trigonal ZnCdNCl in P3m1, no. 156 by LDA => volume 18.5 Å³/atom
fluorite ZrO2 by PBE => volume 11.1 Å³/atom; vs lab value: volume = 10.99 Å³/atom (diffraction)
W3Re in Immm, +0.8% uniaxial strain along [010] by PBEsol => volume 15.5 Å³/atom
KMgH3 in Pm-3m, -0.75% biaxial strain in the (001) plane by r2SCAN => volume 12.5 Å³/atom; vs lab value: unstrained KMgH3 (Pm-3m): volume = 13.04 Å³/atom (diffraction)
tetragonal TaTiCN in P4/mmm, no. 123 by MACE-MPA-0 (machine-learned potential) => volume 10.3 Å³/atom
trigonal In3PAsSb in P3m1, no. 156 by PET-MAD-S 1.6 (machine-learned potential) => volume 29.5 Å³/atom
cubic CoFe7 in Im-3m, no. 229, (001)-plane biaxial strain: -1% by SevenNet-l3i5 (machine-learned potential) => volume 11.6 Å³/atom
trigonal TiSiC2 in P3m1, no. 156 by PET-OMAD-S (machine-learned potential) => volume 11.6 Å³/atom
trigonal LuLaO3 in P3m1, no. 156 by PBEsol => volume 14.3 Å³/atom
monoclinic FeLiS2 in C2/m, no. 12 by PBEsol => volume 13.8 Å³/atom
MoV3O8 in Cm, at 6 GPa by MACE-MPA-0 (machine-learned potential) => volume 12.1 Å³/atom
Ag5PS4Cl2 in Amm2, +1.6% biaxial strain in the (010) plane by PBE => volume 22.5 Å³/atom; vs lab value: unstrained Ag5PS4Cl2 (Amm2): volume = 21.53 Å³/atom (diffraction)